{"compound": "Ag₂CO₃", "space_group": "C2/m", "method": "vdW-DF-cx", "cell volume per atom [Å³/atom]": 12, "expt.": "Ag2CO3 (P21/m): volume 12.57 Å³/atom (diffraction)"}
{"compound": "KMgSb", "space_group": "P4/nmm", "system": "-1.5% biaxial strain in the (110) plane", "method": "GGA-PBE", "cell volume per atom [Å³/atom]": 32, "expt.": "unstrained KMgSb (P4/nmm): volume 31.65 Å³/atom (diffraction)"}